First-principles data

With rVV10, we obtain for VHf2S3Te3 (P3m1, No. 156) (on the lattice of Hf2NbS3Te3) a magnetic moment per atom of 0.14 Bohr magnetons per atom.
Calculations on the tungsten aluminum sulfide WAlS4 (Cmmm, No. 65) (+3.6% shear strain between [100] and [001]) with DFT (r2SCAN) yield a calculated energy gap of 0.00 eV.
Calculations on Mn (R-3m) (+1% biaxial strain in the (0001) plane) with DFT (PBEsol) (remark: without LO-TO splitting) yield a top zone-centre optical mode of 295 1/cm.
Calculations on BaCaAg4Si4 (Cmmm) with hybrid DFT (HSE06) yield a D(E) averaged from about 0.2 eV below to about 0.2 eV above E_F of 0.254 states/eV per atom, a Hill-averaged shear modulus G_H of 42.89 GPa, a Hill-averaged Young's modulus of 107.4 GPa, a ν_VRH of 0.252, an isotropic aggregate V_P of 4.717 km s⁻¹ and a transverse elastic wave velocity in the polycrystal of 2.716 km s⁻¹.
With DFT (r2SCAN), we obtain for intermetallic Hf2MoCu (Fm-3m, No. 225) (on the lattice of Hf2MoPd) an average distance from each atom to its closest neighbor of 2.847 Å and an avg. NN distance at the Cu site (8 neighbors) of 2.847 Å.
Calculations on wurtzite ZnTe (P63mc) (+2.4% biaxial strain in the (10-10) plane, other dimensions held) with rev-vdW-DF2 yield a strain energy per atom of 10.84 meV atom⁻¹ and an average in-plane stress (tensile positive) of 2.312 GPa.
With DFT (PBEsol), we obtain for diamond (carbon) (+2.25% shear strain between [001] and [110]) (remark: without LO-TO splitting) a top zone-centre optical mode of 1335 1/cm. Experimentally, unstrained C (diamond, Fd-3m) has a highest zone-centre phonon of 1333 cm⁻¹ (single crystal, confocal micro-Raman).
Calculations on intermetallic CdGa3 (P4/mmm, No. 123) with hybrid DFT (HSE06) (remark: doubtful: it includes the strain energy of another functional's geometry) yield an E_f of 0.09 eV atom⁻¹.